HSE12 run on BaSrGe in F4̄3m finished: calculated E_g^dir = 0.727 eV, harmonic average of the effective mass of holes over crystal directions = 0.594 mₑ
BEEF-vdW run on Mg₆SeTe₅ in R3, (101̄0) in-plane biaxial strain of +1% finished: atomic volume = 33.8 Å³ per atom
r²SCAN run on Ti2Sn in P63/mmc finished: ΔH_f = -0.38 eV/atom
GGA-PBEsol run on Ti₂VMoC₄ in R3m finished: ΔH_f = -0.61 eV/atom
rVV10 run on Zr₄Se₇S in Cm finished: highest Gamma-point phonon wavenumber of the calculated cell = 286.9 1/cm, ΔE_mix vs. P63mc ZrS₂ and P63mc ZrSe₂ = 1.031 meV atom⁻¹
r²SCAN run on CsCl3 in R-3m finished: unit-cell parameter a = 6.221 Å, c-axis length = 11.57 Å, theoretical density = 3.073 g/cm³, average nearest-neighbor distance = 2.598 Å, mean nearest-neighbour (NN) separation for chlorine = 2.303 Å
HSE run on SrVF₆ in R3̄m finished: maximum site-projected spin moment = 0.836 μB
DD-r²SCANH run on wurtzite boron nitride, [112̄0]–[11̄00] shear strain: +0.75% finished: calculated band gap E_g = 7.39 eV [measured: unstrained BN (hexagonal, P63/mmc): band gap 5.96 eV (indirect)]
HSE run on TaMnRu₂ in P4/mmm finished: atomic volume = 14.7 Å³ per atom
r²SCAN+SOC run on CsReCl₆ in R3̄ finished: magnetization M = 0.24 Bohr magnetons per atom
GGA-PBEsol run on Al₇Sn₃ in C2/m (remark: doubtful) finished: DOS within ~0.2 eV of E_F = 0.414 states/eV per atom
SCAN run on Sr₂ZrAlO₆ in Fm3̄m, same cell size and shape as Sr₂TiAlO₆ finished: DOS within ~0.2 eV of E_F = 0.426 states/eV per atom
PET-OMAD-S (machine-learned potential) run on CsNa₂ScCl₆ in R3 finished: ΔH_f = -2.02 eV/atom
GGA-PBEsol run on MgPt₂Al in P4/mmm finished: ΔH_f = -0.93 eV/atom
WC run on tin(II) sulfide (SnS) in Pnma, uniaxial [001] strain of +2.4% finished: calculated E_g^dir = 0.699 eV [measured: unstrained SnS (Pnma): smallest direct gap 1.23 eV (20 K, photoreflectance)]
PET-MAD-S 1.6 (machine-learned potential) run on magnesium pyrovanadate (Mg₂V₂O₇) in C2/m, (100) in-plane biaxial strain of -1% finished: atomic volume = 12.0 Å³ per atom [measured: unstrained Mg2V2O7 (P-1): volume 12.13 Å³/atom (diffraction)]
r²SCAN run on SnZrCl₆ in R3̄, uniaxial [0001] strain of +0.8% finished: calculated E_g^dir = 2.624 eV
SevenNet-0 (machine-learned potential) run on Pb₃Sn₂S₃Se₂ in R3m (remark: without LO-TO splitting) finished: highest-frequency Γ mode without LO–TO splitting = 215 1/cm
r²SCAN+rVV10 run on TiZr₂S₃Se₃ in P3m1 finished: min. optical phonon freq. at Γ (imag. as negative) = 23.34 1/cm
HSE run on RbZnP in P63/mmc finished: ΔH_f = -0.48 eV/atom
EAM (force field) run on WMo2 in Cmcm finished: atomic volume = 15.8 Å³ per atom
DSH+SOC run on CsRb₅Au₂Br₄ in C2/m, (001) in-plane biaxial strain of -0.5% finished: calculated band gap E_g = 4.76 eV
r²SCAN+D3(BJ)-ATM run on beta-indium(II) selenide in P6₃/mmc finished: calculated band gap E_g = 0.88 eV [measured: band gap 1.34 eV (12 K, photoluminescence)]
HSE run on WCo3Al2 in P4/mmm finished: stiffness matrix element C33 = 424.7 GPa, stiffness matrix element C44 = 189.9 GPa, Voigt-Reuss-Hill Poisson ratio ν_VRH = 0.215, isotropic aggregate V_P = 6.904 km/s, isotropic aggregate V_S = 4.161 km/s, elastic Debye temperature θ_D = 606.1 K